First-principles data

Task: estimate the M11 result for ZrSiC2 (P63mc) (-2.25% biaxial strain in the (0001) plane).
Answer: computed lowest direct band-gap energy E_dir 5.834 eV

Task: estimate the DFT-HSE06 result for Rb2InLuS4 (P2/m, monoclinic) (using the Rb2InScS4 cell parameters).
Answer: computed lowest direct band-gap energy E_dir 2.683 eV

Task: estimate the TASK result for InAsS3 (C2/m, monoclinic).
Answer: computed lowest direct band-gap energy E_dir 1.938 eV

Q: What does DFT-r2SCAN give for Mg2ZnO3 (P-3m1, trigonal) (using the Mg2CdO3 cell parameters)?
A: The computed lowest direct band-gap energy E_dir is 3.145 eV.

Q: What does HISS give for CdZn3Sn2O8 (R-3m)?
A: The computed lowest direct band-gap energy E_dir is 2.973 eV.

Task: estimate the DFT-PBEsol result for Sr2PtSe (R-3m, rhombohedral).
Answer: computed lowest direct band-gap energy E_dir 1.235 eV

Q: What does rev-vdW-DF2 give for Sn2HfGeN4 (Cm, monoclinic) (+3% strain along [010], no Poisson relaxation)?
A: The computed lowest direct band-gap energy E_dir is 1.776 eV.

Q: What does DFT-HSE06 give for LuTaSe4 (P2/c, monoclinic) (-3% strain along [010], no Poisson relaxation)?
A: The computed lowest direct band-gap energy E_dir is 1.269 eV, the elastic strain energy is 7.110 meV atom⁻¹ and the uniaxial stress (tension positive) is -3.254 GPa.

Task: estimate the HISS+SOC result for Cs2AgAuTiS4 (C222, orthorhombic).
Answer: computed lowest direct band-gap energy E_dir 3.121 eV

Task: estimate the DFT-r2SCAN result for Al3B2P5 (R3m).
Answer: computed lowest direct band-gap energy E_dir 1.614 eV

Task: estimate the DD-r2SCANH result for orthorhombic WSnO4 ((001)-plane biaxial strain: +1%).
Answer: computed lowest direct band-gap energy E_dir 2.827 eV
Experiment gives unstrained WSnO4 (β, P213) a band gap of 2.7 eV (approximate).

Task: estimate the DFT-r2SCAN result for ferroelectric NaNO2.
Answer: computed lowest direct band-gap energy E_dir 2.958 eV
In the lab, it shows an optical gap of 3.22 eV (77 K, optical absorption onset).

Task: estimate the ωB97X result for CdI2-type SiS2 (uniaxial strain ε = -0.5% along [11-20]).
Answer: computed lowest direct band-gap energy E_dir 7.593 eV

Q: What does HISS+SOC give for Cs5F4Cl (C2/m) (+2.25% shear strain between [100] and [010])?
A: The computed lowest direct band-gap energy E_dir is 7.184 eV.

Task: estimate the DFT-PBEsol result for SrCuYSe3 (P2_1/m, monoclinic).
Answer: computed lowest direct band-gap energy E_dir 0.549 eV

Q: What does DFT-HSE06 give for YScInN3 (I4mm, tetragonal) ((001)-plane biaxial strain: -0.8%)?
A: The computed lowest direct band-gap energy E_dir is 1.744 eV.

Task: estimate the DFT-PBEsol result for Sr2TiSnO6 (C2/m, monoclinic).
Answer: computed lowest direct band-gap energy E_dir 3.039 eV

Q: What does DFT-r2SCAN give for vacancy-ordered double perovskite Rb2TiCl6 (Fm-3m)?
A: The computed lowest direct band-gap energy E_dir is 2.473 eV.

Task: estimate the DFT-PBEsol result for RbKCa2Sb2 (P4mm, tetragonal).
Answer: computed lowest direct band-gap energy E_dir 1.612 eV

Task: estimate the DFT-HSE06 result for Cu2HgZrSe2Te2 (Fmm2) (+1% biaxial strain in the (100) plane).
Answer: computed lowest direct band-gap energy E_dir 1.163 eV, elastic strain energy 1.314 meV atom⁻¹ and half-trace of the in-plane stress tensor (compression negative) 0.758 GPa

Task: estimate the mTASK result for epsilon-InSe (P-6m2) (remark: doubtful: the run may have ended in a false, metastable or unconverged electronic or spin state).
Answer: computed lowest direct band-gap energy E_dir 1.761 eV
In experiments on InSe (P-6m2), the band gap is 1.31 eV (4 K, near-band-edge photoluminescence peak).

Task: estimate the DFT-PBEsol result for CsK2TlCl4 (P2/m, monoclinic).
Answer: computed lowest direct band-gap energy E_dir 4.049 eV

Task: estimate the PBE0+SOC result for Ga7Sb5As2 (R3m, rhombohedral).
Answer: computed lowest direct band-gap energy E_dir 0.516 eV

Q: What does SOGGA give for MgGaAlSeS2Te (P1) (-0.8% biaxial strain in the (001) plane)?
A: The computed lowest direct band-gap energy E_dir is 1.998 eV.